Computed values

- ordered Sc₀.₇₅In₀.₂₅N [Pmmm, orthorhombic]: hybrid DFT (HSE06) calculated max. energy gap near EF 1.735 eV, calculated energy gap between occupied and unoccupied states 1.735 eV
- CuPt-type In₀.₅Al₀.₅P, neutral P on the In site, 28-atom cell: PBEsol0 (remark: doubtful) calculated max. energy gap near EF 1.644 eV [experiment: In0.5Al0.5P (zincblende random alloy, F-43m): smallest direct gap 2.6 eV (film, low-temperature optical absorption)]
- Al3InSb4 [P-43m], Ge substituting for Sb, 12.5% Ge: DFT-PBEsol calculated max. energy gap near EF 0.760 eV, calculated energy gap between occupied and unoccupied states 0.000 eV
- SnGeSi14 [P-42m], neutral Ge-on-Si antisite (site 4 of 5), 32-atom cell: PBE0@PBE calculated max. energy gap near EF 1.444 eV, calculated energy gap between occupied and unoccupied states 1.444 eV
- 2H-gallium phosphide, neutral P on the Ga site, under -1.5% of biaxial strain in the (0001) plane, 36-atom cell: DFT-PBE calculated max. energy gap near EF 0.234 eV, calculated energy gap between occupied and unoccupied states 0.234 eV [experiment: GaP (P63mc): band gap 2.19 eV (nanostructure, film, 10 K, photoluminescence excitation)]
- Ac₂O₂BrCl [P4mm, tetragonal], Se incorporated on the Cl sublattice, 1 in 4: r2SCANh+D4 calculated max. energy gap near EF 3.447 eV, calculated energy gap between occupied and unoccupied states 1.302 eV, total spin magnetic moment of the cell 1 μB, largest local spin magnetic moment μ_spin 0.666 μB
- YSc2InN4 [R3m], neutral Y vacancy, 32-atom cell: DFT (LDA) calculated max. energy gap near EF 0.956 eV, calculated energy gap between occupied and unoccupied states 0.000 eV
- Al₂Ga₂Se₃S [P3m1, trigonal], Cl incorporated on the S sublattice (site 1 of 2), 12.5% Cl: hybrid DFT (HSE06) calculated max. energy gap near EF 0.498 eV, calculated energy gap between occupied and unoccupied states 0.000 eV
- Ga₅InN₆ [P3m1, trigonal], As incorporated on the N sublattice (site 1 of 6), 1 in 18: HSE06@PBE calculated max. energy gap near EF 1.548 eV, calculated energy gap between occupied and unoccupied states 1.548 eV
- RbK₂CsI₂Br₂ [I4̄m2, tetragonal], neutral Cs on the K site (next to 2 Br and 4 I), 32-atom cell: HSE03 calculated max. energy gap near EF 4.602 eV, calculated energy gap between occupied and unoccupied states 4.602 eV
- ordered Ga₀.₅Al₀.₅N [P3m1, trigonal], neutral native Ga interstitial, 36-atom cell: HSE06@PBE calculated max. energy gap near EF 1.596 eV, calculated energy gap between occupied and unoccupied states 0.972 eV, total spin magnetic moment of the cell 1 μB, largest local spin magnetic moment μ_spin 0.138 μB
- Li2SiO3 [Cmc21], neutral Si vacancy, 36-atom cell: PBE0@PBE calculated max. energy gap near EF 3.896 eV, calculated energy gap between occupied and unoccupied states 3.241 eV, total spin magnetic moment of the cell 2 μB, largest local spin magnetic moment μ_spin 0.560 μB
- P (phosphorus), substitutional Sn in a sheet, 1 in 32: WC calculated max. energy gap near EF 1.430 eV, calculated energy gap between occupied and unoccupied states 0.000 eV
- ordered Hf₀.₂₅Zr₀.₇₅O₂ [Pmm2, orthorhombic]: DFT-PBE calculated max. energy gap near EF 4.155 eV, calculated energy gap between occupied and unoccupied states 4.155 eV
- 2H-silicon carbide, under -0.75% of biaxial strain in the (0001) plane: DFT (r2SCAN) calculated max. energy gap near EF 2.563 eV, calculated energy gap between occupied and unoccupied states 2.563 eV [experiment: unstrained SiC (2H, P63mc): band gap 3.2 eV]
- WSeS [P-6m2]: HSE06@PBE calculated max. energy gap near EF 1.028 eV, calculated energy gap between occupied and unoccupied states 1.028 eV [experiment: WSeS (P3m1): optical gap 1.9 eV (film, 1 layer, 0 K, photoluminescence)]
- ordered AlAs₀.₇₅Sb₀.₂₅ [Amm2, orthorhombic]: DFT-PBE calculated max. energy gap near EF 0.708 eV, calculated energy gap between occupied and unoccupied states 0.708 eV
- Li₂CaSiO₄ (lithium calcium silicate) [I4̄2m, tetragonal]: hybrid DFT (HSE06) calculated max. energy gap near EF 7.247 eV, calculated energy gap between occupied and unoccupied states 7.247 eV
- ZnCd₃S₂Se₂ [P1, triclinic], neutral Cd vacancy (next to 2 S and 2 Se), 32-atom cell: hybrid DFT (HSE06) (remark: doubtful: the moment doesn't fit the electron count, so bands are partly filled on this k-mesh) calculated max. energy gap near EF 1.416 eV, calculated energy gap between occupied and unoccupied states 0.000 eV, total spin magnetic moment of the cell 1.005 μB, largest local spin magnetic moment μ_spin 0.250 μB
- zinc-blende AlP [F-43m], neutral H interstitial, 54-atom cell: DFT (r2SCAN) calculated max. energy gap near EF 1.878 eV, calculated energy gap between occupied and unoccupied states 0.000 eV [experiment: undoped AlP (F-43m): band gap 2.45 eV (300 K, indirect absorption edge)]
- ordered Sn₀.₂Si₀.₈C [Cm, monoclinic], neutral C vacancy (site 3 of 5), 30-atom cell: DFT-PBEsol (remark: doubtful: the moment doesn't fit the electron count, so bands are partly filled on this k-mesh) calculated max. energy gap near EF 1.005 eV, calculated energy gap between occupied and unoccupied states 0.000 eV
- Y₂CaTe₂Se₂ [P2/m, monoclinic], Bi incorporated on the Se sublattice, 1 in 8: DFT-PBEsol calculated max. energy gap near EF 0.238 eV, calculated energy gap between occupied and unoccupied states 0.094 eV
- ordered Al₀.₂₅Ga₀.₇₅P [P4̄2m, tetragonal], Si incorporated on the Ga sublattice (site 1 of 2), under +2.4% of biaxial strain in the (001) plane, 16.7% Si: DFT-PBEsol calculated max. energy gap near EF 0.867 eV, calculated energy gap between occupied and unoccupied states 0.000 eV
- Ge₅SiAsP₅, neutral As on the P site (site 3 of 5) in a sheet, 36-atom cell: DFT (r2SCAN) calculated max. energy gap near EF 1.792 eV, calculated energy gap between occupied and unoccupied states 1.792 eV
- BaZrO₃ (barium zirconate) [I4/mcm, tetragonal]: DFT-PBEsol calculated max. energy gap near EF 2.983 eV, calculated energy gap between occupied and unoccupied states 2.983 eV [experiment: BaZrO3 (cubic perovskite, Pm-3m): band gap 5.33 eV]
- Cd3SeTe2 [P3m1]: DFT (LDA) calculated max. energy gap near EF 0.308 eV, calculated energy gap between occupied and unoccupied states 0.308 eV
- ordered In₀.₅Al₁.₅O₃ [R3, rhombohedral], neutral O vacancy (3-fold site), 40-atom cell: DFT (r2SCAN) calculated max. energy gap near EF 2.320 eV, calculated energy gap between occupied and unoccupied states 2.320 eV
- ScAlO₃ (scandium aluminate) [R3c, rhombohedral], Zr incorporated on the Sc sublattice, 25% Zr: hybrid DFT (HSE06) calculated max. energy gap near EF 5.907 eV, calculated energy gap between occupied and unoccupied states 0.000 eV, total spin magnetic moment of the cell 1 μB, largest local spin magnetic moment μ_spin 0.557 μB
- CeTh₂O₆ [Immm, orthorhombic], neutral Ce vacancy, 36-atom cell: hybrid DFT (HSE06) calculated max. energy gap near EF 2.248 eV, calculated energy gap between occupied and unoccupied states 0.222 eV, total spin magnetic moment of the cell 4 μB, largest local spin magnetic moment μ_spin 0.411 μB
- rosiaite (lead metaantimonate): HSE06@PBE calculated max. energy gap near EF 3.256 eV, calculated energy gap between occupied and unoccupied states 3.256 eV [experiment: band gap 3.54 eV (powder, UV-vis diffuse reflectance)]
- K₃B₂Ta₂NbO₁₂ [Amm2, orthorhombic]: DFT-PBEsol calculated max. energy gap near EF 2.420 eV, calculated energy gap between occupied and unoccupied states 2.420 eV
- AlAs (aluminum arsenide), neutral Al vacancy, 54-atom cell: PBE+D3 (remark: doubtful: the moment doesn't fit the electron count, so bands are partly filled on this k-mesh) calculated max. energy gap near EF 1.140 eV, calculated energy gap between occupied and unoccupied states 0.000 eV [experiment: undoped AlAs (F-43m): band gap 2.16 eV]